DFT results

Crystal	Symmetry	experiment	Functional	Result
InLa₂Se₄Cl	Pmc2₁	-	HSE	computed minimum direct band gap 1.65 eV
Zn₂BO₄H	P2₁	band gap = 5.33 eV (powder, 295 K, diffuse reflectance)	HSE	computed minimum direct band gap 5.14 eV
In₂ZnI₄	P2₁	-	HSE	computed minimum direct band gap 2.81 eV
RbFeCl₄ (rubidium tetrachloroferrate(III))	I4̄2m	-	r²SCAN+rVV10	computed minimum direct band gap 2.36 eV
anti-K2NiF4-type Sr₄Sb₂O	-	-	GGA-PBE	computed minimum direct band gap 1.12 eV
V₂Cs₃Cl₉	P3̄m1	-	r²SCAN+rVV10	computed minimum direct band gap 0.98 eV
Cs₂Se₂	Immm	-	HSE	computed minimum direct band gap 2.50 eV
GaBeAsTe	P1	-	HSE	computed minimum direct band gap 2.18 eV
NbGaBr₈	Pmmn	-	HSE	computed minimum direct band gap 2.41 eV
ReMnBr₆	P3̄1m	-	r²SCAN+U+rVV10	computed minimum direct band gap 1.63 eV
LiBO₂ (lithium metaborate)	Cmc2₁	LiBO2 (P21/c): optical gap = 7.56 eV (vacuum-UV transmission cutoff); LiBO2 (phase not stated): density = 2.18 g/cm³ (298 K, monoclinic)	HSE	computed minimum direct band gap 6.99 eV; crystallographic density Dx 2.14 g cm⁻³
Lu₂B₄O₁₂C₂	P1̄	-	HSE	computed minimum direct band gap 5.48 eV
Mn₂CoTlO₆	P3̄1m	-	r²SCAN	computed minimum direct band gap 2.02 eV
GaMgTlO₄	R3m	-	HSE	computed minimum direct band gap 2.42 eV
CdCl2-type cadmium bromide	R3̄m	band gap = 4.5 eV	HSE	computed minimum direct band gap 4.13 eV
Be₄LiB₃N₆	P3̄m1	-	HSE	computed minimum direct band gap 3.27 eV